Simulation summary

- Hg3AsSe4I (space group P63mc, no. 186): r2SCAN+rVV10 atomic volume 29 Å3/atom
- LaPdAuSn2 intermetallic (space group I-4m2, no. 119): DFT (r2SCAN) atomic volume 24 Å3/atom
- LaCeTaN4 (space group Cmcm): DFT (r2SCAN) atomic volume 15 Å3/atom
- Tl2(IO3)3 (space group P-1, no. 2): DFT (r2SCAN) atomic volume 18 Å3/atom
- C2H3N3S (space group P21/c, no. 14): r2SCAN+rVV10 atomic volume 11 Å3/atom [lab value: volume 11.33 Å³/atom (120 K, diffraction)]
- KScCrBr6 (space group C2/c): r2SCAN+U+rVV10 atomic volume 32 Å3/atom
- La5CuGa4 intermetallic (space group P4/mmm, no. 123): DFT (r2SCAN) atomic volume 26 Å3/atom
- Ni6ZnGa intermetallic (space group P4/mmm, no. 123): DFT (r2SCAN) atomic volume 11 Å3/atom
- iron ruthenium silicide (FeRuSi2) (space group Pmma, no. 51): DFT (r2SCAN) atomic volume 11 Å3/atom
- calcium silver silicide (Ca2AgSi3) (space group Fmmm, no. 69): DFT (r2SCAN) atomic volume 21 Å3/atom [lab value: volume 21.55 Å³/atom (diffraction)]
- barium palladium germanide (Ba2PdGe) (space group R3m, no. 160): r2SCAN+rVV10 atomic volume 38 Å3/atom
- Gd2MgO2Se2 (space group P42/nmc): DFT (r2SCAN) atomic volume 20 Å3/atom